DFT results

LC-ωPBE gives TiF2 (R3m) a calculated minimum vertical band gap of 7.240 eV. PBE0 gives SrAl2Se4 (I422) a calculated minimum vertical band gap of 4.734 eV. HSE06 gives tetragonal Ag2ZnPbSe4 (#82) (fixed Ag2ZnGeSe4 cell) a calculated minimum vertical band gap of 0.301 eV. HSE06 gives monoclinic BiScS3 (#11) a calculated minimum vertical band gap of 2.398 eV. HSE06 predicts that Y2C3N6 (C2/m) (-2.4% biaxial strain in the (001) plane) has a calculated minimum vertical band gap of 3.738 eV, an E_strain of 8.154 meV/atom and a mean in-plane stress (negative in compression) of -4.440 GPa. r2SCAN gives tetragonal BeH2 (#122) (-3.6% uniaxial deformation along [100]) a calculated minimum vertical band gap of 6.299 eV. In experiments on SiC (3C, F-43m), the smallest direct gap is 6.0 eV (298 K). LDA predicts that 8H-SiC has a calculated minimum vertical band gap of 2.815 eV. GW (G₀W₀@HSE06) gives monoclinic Rb4HCl2Br (#10) (+0.5% uniaxial deformation along [100]) a calculated minimum vertical band gap of 6.526 eV. HSE06 gives monoclinic CdInGaSe2Te2 (#5) (at 2 GPa) a calculated minimum vertical band gap of 1.857 eV. rMGGAC predicts that SrH2CaO2BrCl (Cm) has a calculated minimum vertical band gap of 5.883 eV. Measurements on AgAlS2 (I-42d) find a band gap of 3.13 eV (single crystal, room-temperature gap). DD-RSH-CAM predicts that AgAlS2 (P3m1) has a calculated minimum vertical band gap of 3.071 eV. PBEsol gives Cs2TiF4Cl2 (C2/m) (at 1 GPa) a calculated minimum vertical band gap of 3.281 eV. CAM-B3LYP predicts that Ga4NP2As (P-4m2) has a calculated minimum vertical band gap of 3.702 eV. N12-SX gives tetragonal MgTlAs (#129) a calculated minimum vertical band gap of 0.909 eV. In the lab, unstrained CdTe (F-43m) shows a band gap of 1.5 eV (bulk). DD-RSH-CAM predicts that cinnabar-type CdTe (+0.5% uniaxial deformation along [1-100]) has a calculated minimum vertical band gap of 1.024 eV. PBE0 predicts that rhombohedral GeSi3 (#160) (+0.8% isotropic strain within the (0001) plane) has a calculated minimum vertical band gap of 2.292 eV. r2SCAN gives Cd3S2Se (P31m) a calculated minimum vertical band gap of 1.382 eV. evGW0@r2SCAN gives orthorhombic HgBe3S2Se2 (#25) (-0.8% isotropic strain within the (001) plane) a calculated minimum vertical band gap of 2.792 eV. ωB97X gives Te4As3PI4 (P3m1) (+2.4% uniaxial strain along [1-100], other dimensions held) a calculated minimum vertical band gap of 4.856 eV. r2SCANh+SOC gives monoclinic NbAs2 (#12) (remark: doubtful) a calculated minimum vertical band gap of 0.422 eV. Measurements on unstrained CdSe (α, P63mc) find a band gap of 1.74 eV (298 K). HSE06 predicts that wurtzite CdSe ((11-20) biaxial strain, ε∥ = -1.5%, ε⊥ = 0) has a calculated minimum vertical band gap of 1.641 eV. r2SCAN50 predicts that monoclinic Cd2ZnO3 (#9) has a calculated minimum vertical band gap of 4.384 eV. M06-SX gives orthorhombic MgZn4SeTe4 (#44) (+1.2% uniaxial deformation along [001]) a calculated minimum vertical band gap of 2.336 eV. Measurements on KNa2Sb (cubic, AlCu2Mn type, Fm-3m) find a band gap of 1.0 eV (p-type). GW (G₀W₀@PBE) predicts that cubic KNa2Sb (#225) (+0.8% isotropic strain within the (001) plane) has a calculated minimum vertical band gap of 1.523 eV.